DFT results

SCAN predicts that Sc2BiFeO6 (space group R3) has a maximum spin magnetic moment on a single atom of 4.089 μ_B.
WC gives Ti2NbN3 (space group Pmmm) (remark: doubtful: it includes the strain energy of another functional's geometry) an E_form of -1.7 eV atom⁻¹.
revTPSS predicts that Cr2AlB2 MAB phase has a DOS near E_F (about ±0.4 eV) of 0.510 states/eV per atom.
PBE+D3 predicts that alpha-magnesium chloride (space group R-3m) has a V/N of 23 A^3/atom. In the lab, MgCl2 (R-3m) shows a volume of 21.88 Å³/atom (diffraction).
PW91 gives a film, in (10-10) orientation, of titanium (film thickness ~13 Å) a DOS near E_F (about ±0.2 eV) of 1.573 states/eV per atom.
LDA gives the (100) face of face-centered tetragonal indium (thickness t = 5.0 Å) (remark: doubtful) a DOS near E_F (about ±0.2 eV) of 0.563 states/eV per atom.
MACE-MPA-0 (machine-learned potential) predicts that the (11-20) face of KHgSb (space group P63/mmc) (thickness t = 4.8 Å) has a surface energy of 0.3 J/m^2.
r²SCAN predicts that Y2CaSe4 (space group Fd-3m) has an average electron effective mass of 0.51 m₀.
MACE-MPA-0 (machine-learned potential) predicts that RuPdZnPb (space group P4mm) has an E_form of 0.0 eV atom⁻¹.
SevenNet-0 (machine-learned potential) predicts that the neutral Vac_C defect (site 2 of 2) in Ti4C3N (space group R-3m) (32-atom simulation cell, with respect to the elemental phases) has a formation energy E_f of 0.7 eV.
LDA gives the neutral Vac_In defect in ZnCdIn4O8 (space group F-43m) (calculated in a cell of 28 atoms) a total magnetization of the cell of 3 μ_B and a maximum spin magnetic moment on a single atom of 0.492 μ_B.
PET-OMat-S (machine-learned potential) predicts that FePtNi (space group P3m1) has a V/N of 13 A^3/atom.
rev-vdW-DF2 gives HfSTe (space group P3m1) a V/N of 26 A^3/atom.
GGA-PBE gives the (11-20) face of rosiaite (lead metaantimonate) (thickness t = 5.4 Å) an E_vac − E_CBM of 4.4 eV.
GGA-PBE predicts that the (001) face of CrB-type nickel monoboride (thickness t = 8.9 Å) has a DOS near E_F (about ±0.2 eV) of 0.289 states/eV per atom.
GGA-PBEsol predicts that the (010) surface of Sr2Si (space group Pnma) (5.1 Å film) has a surface energy of 0.5 J/m^2.
LDA predicts that the (101) face of germanium (space group I4/mmm) (film thickness: 10.3 Å, termination: H) has an ionization potential (IP) of 4.5 eV.
GGA-PBEsol predicts that the neutral Vac_Zn defect (site 1 of 2) in ordered Mg0.25Zn0.75F2 (space group Immm) (calculated in a cell of 36 atoms) has a total magnetization of the cell of 2 μ_B and a maximum spin magnetic moment on a single atom of 0.186 μ_B.
GGA-PBE predicts that the neutral Ge_i defect in TiPtGe (space group I-4m2) (+0.8% biaxial strain in the (001) plane of the ordered structure, 24-atom supercell) (remark: doubtful) has a total magnetization of the cell of 0.353 μ_B and a maximum spin magnetic moment on a single atom of 0.234 μ_B.
GGA-PBE gives the (010) face of InGa2Al2As5 (space group Cm) (thickness t = 8.2 Å) a nearest-neighbor distance averaged over all atoms of 2.488 Å, a height difference between the highest and lowest nuclei in the film of 6.929 Å and a minimum nearest-neighbour distance of 2.452 Å.
revPBE gives the (100) face of In5P3Bi2 (space group I-4m2) (thickness t = 6.6 Å) a DOS near E_F (about ±0.2 eV) of 0.158 states/eV per atom.
GGA-PBE gives the (110) surface of CoPt2Ni (space group Pmmm) (8.7 Å film) a DOS near E_F (about ±0.2 eV) of 1.239 states/eV per atom, a spin polarization near the Fermi level of -63.55 % and a maximum spin magnetic moment on a single atom of 2.088 μ_B.
r²SCAN+SOC predicts that the Ge_Si defect (3-fold site) in WRuSi (space group P31m) (substitution level 1/9) (remark: doubtful: the average over energy may be far from the value at the Fermi level itself, and can even change the other way) has a DOS near E_F (about ±0.4 eV) of 0.789 states/eV per atom.
r²SCAN predicts that Ta2NbP3 (space group P-62m) has a DOS near E_F (about ±0.2 eV) of 0.161 states/eV per atom.